DFT results

DFT (PBEsol) gives the Ir-Al compound IrAl2 [P4/mmm] (biaxially strained by +2% in the (001) plane) a N(E) within ~0.2 eV of EF of 0.322 states/eV per atom and a Fermi velocity averaged over the Fermi surface of 8.389 10⁵ m/s.
DFT (PBE) gives cubic Laves phase Al2Lu [Fd-3m] (biaxially strained by -0.75% in the (001) plane) an average volume per atom of 19.2 Å³ per atom.
DFT (PBEsol) gives the niobium selenide Nb2Se5 [P2/m] an average volume per atom of 27.4 Å³ per atom.
revPBE predicts that the lead titanium tin oxide Pb2TiSnO6 [Fm-3m] has an electron band mass of 0.31 m_0.
PET-OMAD-S (machine-learned potential) gives the Zr-Nb-Ni compound ZrNbNi2 [Pm] an average volume per atom of 15.1 Å³ per atom.
HSE06@PBE gives InTe [R3m] a computed minimum direct energy gap of 0.710 eV. In the lab, InTe (I4/mcm) shows a band gap of 0.22 eV (polycrystal, optical absorption).
DFT-LDA gives InBP2 [R3m] a N(E) within ~0.2 eV of EF of 0.089 states/eV per atom.
DFT-LDA gives an isolated sheet of ordered MoS1.5Se0.5 a computed minimum direct energy gap of 1.705 eV.
mBJ gives ZnCdSeTe [R3m] ((0001) biaxial strain, ε∥ = +1.6%, ε⊥ = 0) a computed minimum direct energy gap of 1.786 eV.
MACE-MPA-0 (machine-learned potential) predicts that the sodium zinc germanide NaZn2Ge2 [I4/mmm] (uniaxially strained by -1% along [001]) (remark: without LO-TO splitting) has a maximum zone-center phonon frequency (no LO-TO splitting) of 230 cm⁻¹.
HSE06@PBE predicts that the strontium barium hafnium oxide SrBaHf2O6 [P4/mmm] has a computed band gap Eg of 5.51 eV.
r2SCAN meta-GGA gives the tin lead iodide SnPbI4 [P2/m] a directionally averaged hole effective mass (harmonic mean) of 0.812 m_0.
DFT (PBE) gives the barium zirconium titanium oxide Ba3ZrTi2O9 [Cmmm] (uniaxially strained by -3% along [100]) a unit-cell edge length a of 5.601 Å, a cell length b of 17.43 Å, a lattice parameter c of 4.146 Å, a calculated density of 6.094 g cm⁻³, an average nearest-neighbor distance of 2.161 Å and a minimum distance from O to its nearest neighbors of 1.956 Å.
SevenNet-l3i5 (machine-learned potential) predicts that RuSTe [Cm] (+1% biaxial strain in the (001) plane) has an average volume per atom of 20.8 Å³ per atom.
r2SCAN meta-GGA gives ordered InP0.4As0.6 [Imm2] ((010) biaxial strain, ε∥ = +1.5%, ε⊥ = 0) a computed band gap Eg of 0.23 eV. In the lab, InP0.4As0.6 (alloy, F-43m) shows a band gap of 0.79 eV (film, 77 K, photoluminescence).
r2SCAN meta-GGA predicts that the cesium barium bromide CsBa2Br5 [I4/mcm] has an electron band mass of 0.81 m_0.
DFT (PBE) gives SrPbTi2O6 [P4mm] (at 2.5 GPa) a unit-cell edge length a of 5.541 Å, a lattice parameter c of 4.046 Å, a calculated density of 6.504 g cm⁻³, an average nearest-neighbor distance of 2.041 Å, a minimum distance from Ti to its nearest neighbors of 1.823 Å and a maximum first-shell bond length around titanium of 1.971 Å.
MACE-MPA-0 (machine-learned potential) predicts that the Ta-Mo-Co compound TaMoCo6 [P4/mmm] has a K0 of 228 GPa.
r2SCAN meta-GGA predicts that Ge2BiSb3Se8 [C222] (remark: doubtful: it includes the strain energy of another functional's geometry) has an E_form of -0.16 eV per atom.
DFT (PBEsol) predicts that an isolated sheet of niobium disulfide (NbS2) (in-plane uniaxial ε = +3%, ⊥ shortest lattice translation) has a N(E) within ~0.2 eV of EF of 0.855 states/eV per atom, an energy relative to the unstrained structure of 7.993 meV atom⁻¹ and a 2D uniaxial stress σ (positive in tension) of 2.758 N/m.
PBE+D3(BJ) predicts that AlSb [F-43m] has a Poisson's ratio (Voigt–Reuss–Hill average) of 0.260, a Vickers hardness (empirical model) of 4.626 GPa, a speed of sound (longitudinal, polycrystalline) of 4.731 km s⁻¹, a transverse elastic wave velocity in the polycrystal of 2.696 km s⁻¹ and a Debye temperature from elastic constants of 289.4 K. As measured, it has a Poisson's ratio of 0.26 (polycrystal, 298 K), a microindentation hardness of 400 kgf/mm² (sphalerite, 50 g load), a longitudinal speed of sound of 4.85 km/s (298 K), a transverse speed of sound of 2.84 km/s and a Debye temperature of 292 K (referred to 0 K).
DFT (PBE) predicts that rhombohedral potassium niobate (biaxially strained by +0.8% in the (0001) plane) (remark: doubtful) has a directionally averaged hole effective mass (harmonic mean) of 1.747 m_0.
DFT (PBE) gives ordered Sn0.75Ge0.25 [C2/m] an average volume per atom of 26.2 Å³ per atom.
HSE03 gives Y2S2Se [P-3m1] a computed band gap Eg of 2.02 eV.
PET-OMat-S (machine-learned potential) gives zincblende cadmium selenide (remark: without LO-TO splitting) a maximum zone-center phonon frequency (no LO-TO splitting) of 155 cm⁻¹. In experiments on it, the zone-centre TO phonon is 169 cm⁻¹ (zincblende, 300 K).
MACE-MPA-0 (machine-learned potential) predicts that ordered Pt2Si0.5Ge0.5 [P-6m2] has a lowest zone-center optical phonon frequency (negative if imaginary) of -161.5 cm⁻¹.
HSE06@PBE predicts that matlockite-type bismuth oxyiodide has a computed band gap Eg of 2.34 eV. In the lab, BiOI (P4/nmm) shows a band gap of 1.8 eV (PbFCl type, approximate).
PET-OMat-S (machine-learned potential) predicts that the Al-Ta-W-Mo compound AlTaW2Mo4 [R-3m] has a G_Hill of 85.14 GPa, a Young's modulus (Voigt–Reuss–Hill average) of 227.4 GPa, a stiffness matrix element C11 of 355.7 GPa, a stiffness matrix element C12 of 175.8 GPa, a stiffness matrix element C13 of 161.0 GPa and a stiffness matrix element C33 of 365.9 GPa.
DFT (PBEsol) gives the zirconium vanadium telluride Zr6VTe2 [P-62m] a N(E) within ~0.2 eV of EF of 0.865 states/eV per atom.
DFT (PBE) gives the magnesium tin oxide Mg2Sn3O8 [P63mc] a directionally averaged hole effective mass (harmonic mean) of 3.154 m_0.
SevenNet-0 (machine-learned potential) gives ordered Ta0.5Nb0.5O2 [Cmmm] a lowest zone-center optical phonon frequency (negative if imaginary) of 65.43 cm⁻¹.
SevenNet-0 (machine-learned potential) gives the magnesium zirconium oxide Mg3Zr2O7 [Cmc21] an E_form of -2.95 eV per atom.